Task: estimate the DFT-r2SCAN result for CsH2I (Pmmn).
Answer: cell parameter a 5.500 Å, lattice constant b 5.694 Å, unit-cell edge length c 8.097 Å, volumetric mass density 3.429 g/cm3, mean nearest-neighbour distance 1.979 Å and shortest Cs–X distance (X in the first shell) 3.295 Å

Task: estimate the DFT-r2SCAN result for Hf₆PtAl₂ (P6̄2m) (-1% (112̄0) biaxial strain).
Answer: cell parameter a 7.874 Å, unit-cell edge length c 3.305 Å, volumetric mass density 12.24 g/cm3, mean nearest-neighbour distance 2.817 Å, shortest Hf–X distance (X in the first shell) 2.686 Å and distance from Hf to its farthest first-shell neighbor 3.305 Å
When unstrained Hf6PtAl2 (P-62m) is measured, a = 7.905, c = 3.344 Å (polycrystal, X-ray powder diffraction).

Q: What does DFT-r2SCAN give for Sn₂Ge₄SiC (Fmm2) (+2.4% axial strain in the [001] direction)?
A: The cell parameter a is 7.817 Å, the lattice constant b is 7.910 Å, the unit-cell edge length c is 11.46 Å, the volumetric mass density is 5.325 g/cm3, the mean nearest-neighbour distance is 2.267 Å and the shortest C–X distance (X in the first shell) is 2.069 Å.

Q: What does DFT-PBEsol give for orthorhombic LaGaO3 (Pnma)?
A: The cell parameter a is 5.497 Å, the lattice constant b is 7.766 Å, the unit-cell edge length c is 5.500 Å, the volumetric mass density is 7.259 g/cm3, the mean nearest-neighbour distance is 2.063 Å and the shortest La–X distance (X in the first shell) is 2.394 Å.
In the lab, it shows a = 5.486, b = 7.764, c = 5.514 Å (diffraction, on the paper's own axes) and a density of 7.208 g/cm³ (perovskite, from unit-cell volume).

Q: What does DFT-PBEsol give for Ca2Pt5AuAl4 (Cmmm) (+1.5% uniaxial strain along [001])?
A: The cell parameter a is 5.534 Å, the lattice constant b is 9.633 Å, the unit-cell edge length c is 8.001 Å, the volumetric mass density is 10.59 g/cm3, the mean nearest-neighbour distance is 2.651 Å and the shortest Au–X distance (X in the first shell) is 2.614 Å.

Task: estimate the DFT-r2SCAN result for YLuSi₂O₇ (C2).
Answer: cell parameter a 6.824 Å, lattice constant b 8.901 Å, unit-cell edge length c 4.727 Å, volumetric mass density 5.106 g/cm3, mean nearest-neighbour distance 1.735 Å and conventional unit-cell parameter β 101.9 deg

Task: estimate the DFT-r2SCAN result for Ti₂AlC (R3̄m).
Answer: cell parameter a 3.056 Å, unit-cell edge length c 20.66 Å, volumetric mass density 4.017 g/cm3, mean nearest-neighbour distance 2.302 Å, shortest C–X distance (X in the first shell) 2.103 Å and distance from C to its farthest first-shell neighbor 2.103 Å
In the lab, Ti2AlC (211 MAX phase, P63/mmc) shows a density of 4.1 g/cm³.

Task: estimate the DFT-r2SCAN result for YRhPb (P4/nmm).
Answer: cell parameter a 4.467 Å, unit-cell edge length c 6.978 Å, volumetric mass density 9.516 g/cm3, mean nearest-neighbour distance 2.878 Å and mean nearest-neighbour (NN) distance of lead for a coordination number of 4 2.844 Å